Simulation summary

HSE06 predicts that Li<sub>2</sub>ZrP<sub>2</sub> (P-3m1) has a mean atomic volume of 16.9 Å^3/atom.
HSE06 gives CaZrH<sub>6</sub> (Fm-3m) a mean atomic volume of 18.0 Å^3/atom.
SevenNet-0 (machine-learned potential) gives TaWGeSi<sub>3</sub> (P4mm) a mean atomic volume of 14.7 Å^3/atom.
HSE06 gives KCaScF<sub>6</sub> (P-6) a mean atomic volume of 12.4 Å^3/atom.
HSE06 predicts that Pb<sub>3</sub>SnSe<sub>3</sub>Te (R3m) has a mean atomic volume of 30.1 Å^3/atom.
r2SCAN+SOC gives K<sub>3</sub>In<sub>2</sub>Br<sub>5</sub> (I4/mmm) a mean atomic volume of 36.2 Å^3/atom.
MS2 predicts that KGeP (P3m1) has a mean atomic volume of 25.1 Å^3/atom.
SevenNet-l3i5 (machine-learned potential) gives NbW (Cmmm) a mean atomic volume of 17.1 Å^3/atom.
LDA gives BiSbS<sub>2</sub>Te (Cm) a mean atomic volume of 26.3 Å^3/atom.
r2SCAN+rVV10 gives Ga<sub>4</sub>N<sub>2</sub>AsSb (Pmm2) a mean atomic volume of 18.0 Å^3/atom.
CHGNet 0.3.0 (machine-learned potential) predicts that fcc Ag (-0.8% uniaxial strain along [111]) has a mean atomic volume of 17.9 Å^3/atom. Measurements on unstrained Ag (Fm-3m) find a volume of 17.05 Å³/atom (293 K, diffraction).
GGA-PBEsol gives inverse perovskite Ba<sub>3</sub>PbO a mean atomic volume of 31.7 Å^3/atom. In the lab, it shows a volume of 32.54 Å³/atom (diffraction).
GGA-PBEsol predicts that Ca<sub>2</sub>Pt<sub>3</sub>Sb (R-3m) has a mean atomic volume of 19.5 Å^3/atom.
PET-OMat-S (machine-learned potential) gives ordered Sn<sub>0.5</sub>Ge<sub>0.5</sub> (R-3m) (-1% biaxial strain in the (0001) plane) a mean atomic volume of 30.0 Å^3/atom.
LDA predicts that V<sub>3</sub>Si (P4/mmm) has a mean atomic volume of 12.4 Å^3/atom. Experimentally, V3Si (Pm-3n) has a volume of 13.24 Å³/atom (diffraction).
EAM (force field) gives dhcp Cu a mean atomic volume of 11.8 Å^3/atom. Measurements on Cu (Fm-3m) find a volume of 11.81 Å³/atom (diffraction).
GFN1-xTB (tight binding) predicts that Si<sub>7</sub>C (P-4m2) (-1.6% biaxial strain in the (110) plane) has a mean atomic volume of 18.5 Å^3/atom.
r2SCAN+D3(BJ) predicts that CrO<sub>2</sub> (R3m) has a mean atomic volume of 9.5 Å^3/atom. In experiments on CrO2 (P42/mnm), the volume is 9.50 Å³/atom (diffraction).
SOGGA predicts that TaTiGe<sub>2</sub>Si<sub>2</sub> (C2/m) has a mean atomic volume of 14.9 Å^3/atom.
PET-MAD-S 1.6 (machine-learned potential) gives MgZr<sub>3</sub> (I4/mmm) a mean atomic volume of 22.8 Å^3/atom.
MACE-MPA-0 (machine-learned potential) predicts that Sc<sub>3</sub>Pt<sub>2</sub>In (P4/mmm) has a mean atomic volume of 19.6 Å^3/atom.
HSE06 gives V<sub>2</sub>Co<sub>3</sub>Ni (Cmmm) (at 10 GPa) a mean atomic volume of 10.4 Å^3/atom.
AM05 predicts that SrNbNO2 (P4mm) has a mean atomic volume of 13.7 Å^3/atom.
TPSS gives VO (R-3m) a mean atomic volume of 8.8 Å^3/atom. In the lab, VO (Fm-3m) shows a volume of 8.57 Å³/atom (diffraction).
SevenNet-l3i5 (machine-learned potential) gives In<sub>2</sub>SnBr<sub>2</sub>I<sub>2</sub> (C2/m) a mean atomic volume of 40.5 Å^3/atom.
r²SCAN predicts that Ag<sub>6</sub>CuNiIn<sub>4</sub> (Cm) has a mean atomic volume of 17.7 Å^3/atom.
SevenNet-0 (machine-learned potential) gives Co<sub>2</sub>NiCu<sub>3</sub>Zn<sub>3</sub>Al<sub>3</sub> (Cmm2) a mean atomic volume of 12.6 Å^3/atom.
WC predicts that TaFe<sub>2</sub>Ni (P4/mmm) (at 2.5 GPa) has a mean atomic volume of 12.0 Å^3/atom.
PET-MAD-S 1.6+D3(BJ) (machine-learned potential) gives HgBe3S3Se (R3m) (-2% uniaxial strain along [11-20]) a mean atomic volume of 17.1 Å^3/atom.
CHGNet 0.3.0 (machine-learned potential) gives Lu<sub>2</sub>AsBi (R-3m) (+2.4% biaxial strain in the (0001) plane) a mean atomic volume of 26.7 Å^3/atom.
PET-MAD-S 1.6 (machine-learned potential) gives CsHBrI (Pm) a mean atomic volume of 42.9 Å^3/atom.
HSE06 predicts that TaIrGe (P-6m2) has a mean atomic volume of 15.2 Å^3/atom.